Simulation summary

GGA-PBEsol gives the Ni_{Zr} defect in Ba2HfZrO6 (P4/mmm) (1-in-4 replacement) a lattice parameter a of 4.132 Å, a unit-cell parameter c of 8.265 Å, a ⟨d⟩ from the doped site to its 6 NNs of 1.967 Å and a relative change in mean atomic volume of -2.858 %.
GGA-PBE gives the Pd_{Ag} defect in 3C-Ag (1-in-27 replacement) a lattice parameter a of 4.136 Å, a ⟨d⟩ from the doped site to its 12 NNs of 2.909 Å and a relative change in mean atomic volume of -0.754 %.
GGA-PBEsol predicts that the Cd_{Ga} defect (site 1 of 2) in ScInGa2O6 (R3) (1-in-8 replacement) has a lattice parameter a of 5.242 Å, a unit-cell parameter c of 14.08 Å, a ⟨d⟩ from the doped site to its 6 NNs of 2.214 Å and a relative change in mean atomic volume of 2.236 %.
Experimentally, ScCu (Pm-3m) has a = 3.257 Å (experimental lattice constant quoted from earlier work). GGA-PBE predicts that CsCl-type ScCu has a lattice parameter a of 3.253 Å, a volumetric mass density of 5.236 g/cc, an average nearest-neighbor distance of 2.817 Å and an average bond length from Cu to its 8 closest atoms of 2.817 Å.
PBE+D3(BJ) predicts that the Zn_{In} defect (next to 1 In and 3 Se) in In2SeS (P-6m2) (1-in-16 replacement) has a lattice parameter a of 3.952 Å, a unit-cell parameter c of 16.18 Å, a ⟨d⟩ from the doped site to its 4 NNs of 2.502 Å and a relative change in mean atomic volume of -1.579 %.
LDA predicts that Sr2ZrMnO6 (P4/mmm) has a lattice parameter a of 3.975 Å, a unit-cell parameter c of 7.762 Å, a volumetric mass density of 5.650 g/cc, an average nearest-neighbor distance of 2.071 Å and an average bond length from Zr to its 6 closest atoms of 2.016 Å.
GGA-PBE gives V3Mn (Cmmm) a lattice parameter a of 2.928 Å, a b-axis length of 4.245 Å, a unit-cell parameter c of 8.143 Å, a volumetric mass density of 6.819 g/cc, an average nearest-neighbor distance of 2.462 Å and a minimum nearest-neighbour distance of 2.423 Å.
GGA-PBEsol gives Cd2SeTe (R3m) a lattice parameter a of 4.450 Å, a unit-cell parameter c of 21.80 Å, a volumetric mass density of 5.748 g/cc, an average nearest-neighbor distance of 2.681 Å and a minimum nearest-neighbour distance of 2.633 Å.
GGA-PBEsol gives Ni3Fe (I4/mmm) a lattice parameter a of 3.487 Å, a unit-cell parameter c of 6.971 Å, a volumetric mass density of 9.089 g/cc, an average nearest-neighbor distance of 2.465 Å and a minimum nearest-neighbour distance of 2.465 Å.
GGA-PBEsol gives P substituting for Se (site 1 of 4) in SiSSe (P1) (12.5% P) a lattice parameter a of 5.874 Å, a b-axis length of 6.020 Å, a unit-cell parameter c of 7.931 Å, a ⟨d⟩ from the doped site to its 2 NNs of 2.249 Å and a relative change in mean atomic volume of -1.739 %.
LDA predicts that a sheet of WSe2 has a lattice parameter a of 3.254 Å, an average nearest-neighbor distance of 2.514 Å, a thickness t measured between outermost atomic centres of 3.341 Å and an average bond length from Se to its 3 closest atoms of 2.514 Å.
r²SCAN predicts that MgZn3O4 (Amm2) has a lattice parameter a of 3.261 Å, a b-axis length of 7.802 Å, a unit-cell parameter c of 7.785 Å, a volumetric mass density of 4.770 g/cc, an average nearest-neighbor distance of 1.944 Å and an average bond length from Zn to its 4 closest atoms of 1.980 Å.
In the lab, unstrained WSi2 (MoSi2 type, I4/mmm) shows a = 3.21 Å. GGA-PBE predicts that tetragonal WSi2 (I4/mmm) (biaxially strained by -2.4% in the (001) plane) has a lattice parameter a of 3.152 Å and a unit-cell parameter c of 7.937 Å.
GGA-PBEsol gives Ag2InGaSe4 (C2) (under +2.4% of biaxial strain in the (110) plane) a lattice parameter a of 8.263 Å, a b-axis length of 11.80 Å and a unit-cell parameter c of 5.987 Å.
GGA-PBE gives the Zr_{Ta} defect in TaV4Cr (F-43m) (1-in-4 replacement) a lattice parameter a of 7.017 Å, a ⟨d⟩ from the doped site to its 16 NNs of 2.973 Å and a relative change in mean atomic volume of 1.204 %.
r²SCAN predicts that BeCd3S2Se2 (P3m1) has a lattice parameter a of 4.061 Å and a unit-cell parameter c of 13.56 Å.
Experimentally, VAl3 (I4/mmm) has a = 3.78, c = 8.321 Å (diffraction). GGA-PBEsol gives D022 VAl3 (I4/mmm) a lattice parameter a of 3.746 Å, a unit-cell parameter c of 8.260 Å, a volumetric mass density of 3.779 g/cc, an average nearest-neighbor distance of 2.649 Å and a minimum nearest-neighbour distance of 2.649 Å.
GGA-PBEsol gives Ge2Si5 (R3m) a lattice parameter a of 3.894 Å and a unit-cell parameter c of 66.70 Å.
r²SCAN predicts that the P_{O} defect (next to 5 Ca and 1 Cd) in Ca3CdO4 (Cmmm) (1-in-16 replacement) has a lattice parameter a of 6.873 Å, a b-axis length of 9.609 Å, a unit-cell parameter c of 3.472 Å, a ⟨d⟩ from the doped site to its 6 NNs of 2.614 Å and a relative change in mean atomic volume of 4.835 %.
r²SCAN gives Sn3Si8Ge (P31m) a lattice parameter a of 6.996 Å and a unit-cell parameter c of 6.708 Å.
GGA-PBE predicts that the In_{Ti} defect (site 2 of 2) in hexagonal BaTiO3 (P63/mmc) (1-in-6 replacement) has a lattice parameter a of 5.823 Å, a unit-cell parameter c of 14.30 Å, a ⟨d⟩ from the doped site to its 6 NNs of 2.160 Å and a relative change in mean atomic volume of 3.926 %.
rVV10 predicts that ScGe2SbTe5 (P3m1) has a lattice parameter a of 4.284 Å and a unit-cell parameter c of 17.29 Å.
r²SCAN predicts that K substituting for Rb in RbCOF3 (P21/c) (1 in 8) has a lattice parameter a of 5.689 Å, a b-axis length of 7.304 Å, a unit-cell parameter c of 8.812 Å, a ⟨d⟩ from the doped site to its 15 NNs of 3.113 Å and a relative change in mean atomic volume of -1.431 %.
In the lab, C (P63/mmc) shows a = 2.518, c = 4.183 Å (polycrystal, XRD Rietveld refinement). In the lab, C (pyrolytic carbon) shows a density of 2.2 g/cm³ (pyrolytic carbon, high-temperature CVD). GGA-PBE gives lonsdaleite (C) a lattice parameter a of 2.511 Å, a unit-cell parameter c of 4.179 Å, a volumetric mass density of 3.497 g/cc, an average nearest-neighbor distance of 1.542 Å and a d_min (non-H atoms only) of 1.542 Å.
GGA-PBE predicts that CdHgS2 (R3m) has a lattice parameter a of 4.217 Å and a unit-cell parameter c of 20.61 Å.
LDA gives CdZn5O6 (P3m1) a lattice parameter a of 3.223 Å, a unit-cell parameter c of 15.92 Å, a volumetric mass density of 6.207 g/cc, an average nearest-neighbor distance of 1.953 Å and an average bond length from O to its 4 closest atoms of 1.983 Å.
GGA-PBEsol gives In2Ga2AlP5 (Imm2) a lattice parameter a of 3.963 Å, a b-axis length of 3.968 Å, a unit-cell parameter c of 28.16 Å, a volumetric mass density of 4.133 g/cc, an average nearest-neighbor distance of 2.404 Å and a minimum nearest-neighbour distance of 2.373 Å.
GGA-PBE gives CoAuSi4 (C2/m) (ε_biaxial = -0.8%, strain plane (10-10) in the ordered-cell basis) a lattice parameter a of 6.826 Å, a b-axis length of 3.880 Å and a unit-cell parameter c of 7.282 Å.
Measurements on ZrNCl (R-3m) find a = 3.604, c = 27.672 Å (diffraction). PBE+D3(BJ) gives ZrNCl (R-3m) a lattice parameter a of 3.602 Å, a unit-cell parameter c of 27.53 Å, a volumetric mass density of 4.533 g/cc, an average nearest-neighbor distance of 2.335 Å and an average interlayer distance d of 9.176 Å.
GGA-PBEsol predicts that the Ge_{P} defect in thortveitite-type Mg2P2O7 (25% Ge-doped) has a lattice parameter a of 6.575 Å, a b-axis length of 8.302 Å, a unit-cell parameter c of 4.641 Å and a relative change in mean atomic volume of 4.386 %.
GGA-PBEsol gives a sheet of Nb2STe3 a lattice parameter a of 3.507 Å, a b-axis length of 6.155 Å, an average nearest-neighbor distance of 2.599 Å, a thickness t measured between outermost atomic centres of 3.849 Å and an average bond length from S to its 3 closest atoms of 2.415 Å.
r²SCAN predicts that Ga2AsSb (Pmm2) has a lattice parameter a of 4.179 Å, a b-axis length of 4.180 Å and a unit-cell parameter c of 17.66 Å.